Computed values

Within LDA, Ba3P2O8 (R-3m) is found to have a formation energy of -3.31 eV per atom. As measured, Ba3P2O8 (R-3m) has a formation enthalpy of -998 kcal/mol (298 K).

Within MACE-MPA-0 (machine-learned potential), HfTaSi (Pnma) (remark: without LO-TO splitting) is found to have a highest zone-center phonon frequency of 366 cm⁻¹.

BiFeS3 (R3m) (pressurized to 8 GPa) was studied in PBE, where its density of states within about 0.2 eV of the Fermi level equals 0.659 states/eV per atom, its spin polarisation near the Fermi level equals -21.14 % and its largest spin moment on one atom equals 1.231 μB.

V2NbTa2C5 (Immm) (under uniaxial strain of +1.2% in the [010] direction) was studied in MACE-MPA-0 (machine-learned potential), where its volume equals 10.5 Å³ per atom.

cupric oxide (Fm-3m) (cell parameters taken from NiO) was studied in PET-OMat-S (machine-learned potential), where its longitudinal speed of sound in a polycrystal equals 5.051 km/s, its transverse speed of sound in a polycrystal equals 1.361 km/s and its elastic Debye temperature equals 218.8 K. As measured, unstrained CuO (C2/c) has a Debye temperature of 390 K (calorimetric, low-temperature heat capacity).

Within PBEsol, manganese(II,III) oxide (Fd-3m) is found to have a density of 5.507 g/cm³, a mean distance to the nearest neighbour of 1.952 Å, a lattice constant a of 8.203 Å and a mean distance from the Mn site to its first shell of neighbours of 1.954 Å. As measured, it has a = 8.64 Å (cubic spinel (β), 1543 K). As measured, Mn3O4 (hausmannite, I41/amd) has a density of 4.856 g/cm³.

AlBN2 (P-4m2) (+2% (100) biaxial strain, out-of-plane dimension fixed) was studied in PBEsol+D3, where its energy relative to the unstrained cell equals 13.77 meV/atom and its mean in-plane stress, positive in tension equals 13.16 GPa.

Sn3Si2GeSe12 (P2) (at 2.5 GPa) was studied in PBE, where its lowest optical phonon at the zone centre (negative if imaginary) equals -35.66 cm⁻¹.

MgSnZn2O4 (C2/m) (pressurized to 12 GPa) was studied in HSE06@PBE, where its calculated smallest direct gap equals 1.494 eV.

K2TaNbO6 (Fm-3m) was studied in PBEsol, where its lattice constant a equals 7.972 Å, its density equals 5.874 g/cm³ and its mean distance to the nearest neighbour equals 2.158 Å.

SnWO5 (Pmn2_1) was studied in LAK, where its calculated smallest direct gap equals 1.679 eV.

Cd2SSe (P4/mmm) was studied in PBE, where its volume equals 22.3 Å³ per atom.